DFT results

r2SCAN+rVV10 gives AsInTeZn (space group R3m) a bulk modulus of 56 GPa.

r2SCAN+U gives HfNa$_3$O$_5$W (space group C2/m) a formation energy of -2.43 eV per atom.

r2SCAN+rVV10 gives S$_9$Sc$_4$Zr$_5$ (space group P-6m2) a formation energy of -2.00 eV per atom.

DFT-r2SCAN predicts that YAuRu2O6 (space group P1) (remark: the magnetic order is undecided) has a largest atomic moment of 1.35 μB, a magnetisation of 0.01 T, a size of the spin polarisation at Fermi level of 6 % and a lead of parallel spins over the best other order of -12 meV per magnetic atom.

DFT-r2SCAN predicts that MoO$_4$P (space group Cmcm) has a volume of 11.6 Å³ per atom.

DFT-PBEsol predicts that BeFe$_6$Ga (space group P4/mmm) has a largest atomic moment of 2.38 μB, a magnetisation of 1.59 T, a size of the spin polarisation at Fermi level of 12 % and a lead of parallel spins over the best other order of 7 meV per magnetic atom.

DFT-r2SCAN gives Li$_4$O$_4$Pb (space group Cmcm) a shear modulus of 41 GPa and a Young's modulus of 104 GPa.

r2SCAN+U predicts that Li4Ni3Pd3Nb2O16 (space group C2/m) has a volume of 10.5 Å³ per atom.

HSE06+D3 gives N$_4$O$_3$S$_4$ (space group P2$_1$/c) a volume of 16.1 Å³ per atom. As measured, it has a volume of 16.30 Å³/atom (diffraction).

r2SCAN+rVV10 predicts that H$_5$IrO$_4$Th$_3$ (space group P4/mbm) has a shear modulus of 53 GPa and a Young's modulus of 142 GPa.

r2SCAN+U gives AgNiFeHfO5 (space group Pmn21) a density of 7.22 g/cm³.

DFT-PBEsol gives Al$_3$C$_3$V (space group R3m) a bulk modulus of 169 GPa.

DFT-r2SCAN predicts that Hf2TiTaGa2 (space group P-4m2) has a volume of 18.3 Å³ per atom.

DFT-r2SCAN gives the cesium titanium bismuth telluride CsTi₂BiTe (space group I4mm) a formation energy of -0.60 eV per atom.

DFT-PBEsol predicts that AlCMn$_3$ (space group Pm-3m) has a bulk modulus of 239 GPa.

DFT-r2SCAN predicts that CaGa$_5$Si$_3$ (space group P4/nmm) has a density of 4.14 g/cm³, an energy above competing phases of 162 meV/atom, a cohesive energy of 3.44 eV/atom and a states at Fermi level of 0.22 per eV per atom.

DFT-r2SCAN predicts that Al$_4$FeZr (space group Cmcm) has a density of 4.36 g/cm³, an energy above competing phases of 166 meV/atom, a cohesive energy of 4.41 eV/atom and a states at Fermi level of 0.39 per eV per atom.

BEEF-vdW predicts that GaMn$_4$V$_3$ (space group Im-3m) has a net magnetic moment of 0.26 μB per atom.

G₀W₀@HSE06 with spin-orbit coupling gives Hg$_4$STe$_3$ (space group P-43m) (start: HSE06) a margin of the class by G0W0 of 0.37 eV, an inversion energy by G0W0 (negative if inverted) of -0.37 eV and a lasting inversion energy by G0W0 of -0.37 eV.

DFT-r2SCAN gives Cr$_3$SiV$_2$ (space group P-3m1) a net magnetic moment of 0.00 μB per atom.

DFT-r2SCAN gives Y5Si2 (space group Pmc21) a density of 4.34 g/cm³, an energy above competing phases of 37 meV/atom, a cohesive energy of 4.84 eV/atom and a states at Fermi level of 0.49 per eV per atom.

DFT-r2SCAN predicts that O$_3$Te(110) surface (space group C2) has a surface energy of 0.35 J/m².

DFT-r2SCAN gives CO$_4$Ta (space group P2$_1$/c) a net magnetic moment of 0.00 μB per atom.

DFT-r2SCAN gives Ge$_3$LaN$_5$ (space group P2$_1$2$_1$2$_1$) a formation energy of -0.57 eV per atom.

DFT-r2SCAN gives Ag$_2$GeIn (space group Cmcm) (without spin polarization) a volume of 20.2 Å³ per atom.

r2SCAN+rVV10 predicts that Co$_2$N$_5$TaZr$_2$ (space group P1) has a formation energy of -1.15 eV per atom.

DFT-r2SCAN gives Ti2Co3RhIn2 (space group Pn-3m) a volume of 14.6 Å³ per atom.

DFT-r2SCAN predicts that Cs$_2$NbS$_5$V(310) surface (space group Cm) has a surface energy of 0.25 J/m².

DFT-HSE06 gives Cu4O3 (space group I41/amd) a theoretical band gap of 2.50 eV. Experimentally, Cu4O3 (I41/amd) has a band gap of 1.5 eV (film, optical absorption).

DFT-r2SCAN gives B$_3$Ru (space group P3m1) a density of 6.70 g/cm³, an energy above competing phases of 53 meV/atom, a cohesive energy of 6.40 eV/atom and a states at Fermi level of 0.33 per eV per atom.

DFT-r2SCAN gives NiAl2GeO6 (space group R3) a volume of 9.0 Å³ per atom.

r2SCAN+DMFT at 600 K with a fixed double counting predicts that Bi$_3$Co (space group P2$_1$/c) has a magnetic ions' share of the states at the poorer edge of the gap by DMFT, taken as 0 if there is no gap or a wide band sets it of 0.00 %.